DFT results

Calculations on MgCuZn$_4$O$_6$ [P3m1] with MACE-MPA-0 (machine-learned potential) yield a Voigt–Reuss–Hill shear modulus of 34.68 GPa, a Young's modulus E in the Hill approximation of 95.39 GPa, an elastic stiffness constant C$_{11}$ of 185.4 GPa, an elastic stiffness constant C$_{12}$ of 113.8 GPa, an elastic stiffness constant C$_{13}$ of 93.60 GPa and an elastic stiffness constant C$_{33}$ of 179.1 GPa. With SevenNet-l3i5 (machine-learned potential), we obtain for Mo3Ni2Al4 [C222] (remark: without LO-TO splitting) a highest optical phonon frequency at Γ of 324 cm-1. Calculations on ReIrCu2As6 [R-3] (at 4 GPa) with GGA-PBEsol yield an average volume per atom of 16.4 A^3/atom. With LDA, we obtain for ordered CoGe$_{0.25}$Si$_{0.75}$ [P2$_1$] (+1.2% [010] uniaxial strain) a calculated E$_g$ of 0.00 eV. With GGA-PBE, we obtain for MgSnSi$_2$O$_7$ [C2] (+1.12% [001]/[010] shear strain) a total energy per atom referenced to zero strain of 0.444 meV/atom and a σ$_{shear}$ of 1.094 GPa. With GGA-PBEsol, we obtain for a sheet of Nb1 Te4 W1 (+2% biaxial strain in its plane) a N(E) within ~0.2 eV of E$_F$ of 0.420 states/eV per atom and a mean in-plane 2D stress (positive = tensile) of 2.116 N/m. Calculations on beta-Sn with r2SCAN+D3(BJ) yield a N(E) within ~0.2 eV of E$_F$ of 0.434 states/eV per atom and an avg. Fermi velocity v$_F$ of 13.53 10⁵ m/s. As measured, PdSi (Pnma) has a density of 7.69 g/cm³ and a = 5.599, b = 3.381, c = 6.133 Å (diffraction, on the paper's own axes). With GGA-PBEsol, we obtain for orthorhombic PdSi a crystal density of 7.680 g/cm³, an average distance from each atom to its closest neighbor of 2.431 angstrom, an a-axis lattice constant of 5.544 angstrom, a unit cell dimension b of 3.448 angstrom, a c-axis length of 6.086 angstrom and an average distance from the Pd site to its 10 nearest neighbors of 2.650 angstrom.